DFT results

| formula | symmetry | system | functional | remark | result | experimental value |
|---|---|---|---|---|---|---|
| PNO2Cl6 | C2/m | - | HSE06+D3(BJ) | - | calculated band gap 2.3 eV | - |
| CoAsO4 | C2/m | -1.2% biaxial strain in the (100) plane | r2SCAN+rVV10 | - | calculated minimum vertical band gap 2.122 eV | - |
| WGaScO6 | P-31c | on the lattice of ScInWO6 | HSE | - | mean NN distance 1.978 Å; mean bond length between the Ga site and its 6 nearest neighbours 2.131 Å | - |
| TaTl2KO4 | Cm | - | AK13 | - | m_h* (harmonic average over directions) 1.326 m₀ | - |
| β-NaS | - | - | LAK | - | ΔE_f -1.1 eV atom⁻¹ | formation enthalpy = -398 kJ/mol for Na2S2, or -1.03 eV/atom (powder, 298.15 K, experimental value quoted from the National Bureau of Standards tables) |
| B5P2AsBi2 | C2 | at 10 GPa | GGA-PBEsol | - | cell volume per atom 14 A^3/atom | - |
| AgPtRhNb | I-4m2 | - | HSE | - | calculated band gap 0.0 eV | - |
| AuCs5I4 | I4/mmm | - | DFT-LDA | - | cell volume per atom 50 A^3/atom | - |
| In3Al3P2Sb4 | P3m1 | - | r²SCAN | - | ΔE_f -0.3 eV atom⁻¹ | - |
| InAsO3 | R3m | - | TM | - | m_h* (harmonic average over directions) 2.131 m₀ | - |
| Sb2O2Te | I4/mmm | - | MACE-MPA-0 (machine-learned potential) | without LO-TO splitting | maximum zone-center phonon frequency (no LO-TO splitting) 336 cm^-1 | - |
| CuInCa2P2 | P-6m2 | - | HSE | - | calculated band gap 0.0 eV | - |
| Zn7Se6Te | Imm2 | - | GGA-PBEsol | - | ΔE_f -0.6 eV atom⁻¹ | - |
| fcc Ag | - | +3% biaxial strain in the (111) plane, other dimensions held | SCC-DFTB (tight binding) | - | D(E) averaged from about 0.2 eV below to about 0.2 eV above E_F 0.352 states/eV per atom; average Fermi velocity 11.44 10⁵ m/s; E(ε) − E(0) 23.56 meV/atom; average in-plane stress (σ_xx + σ_yy)/2 (tensile > 0) 6.151 GPa | - |
| Al6AgCuNi4 | C2/m | - | r²SCAN | without LO-TO splitting | maximum zone-center phonon frequency (no LO-TO splitting) 381 cm^-1 | - |
| Ru2TiSb | P4/mmm | - | r²SCAN | - | calculated band gap 0.0 eV | - |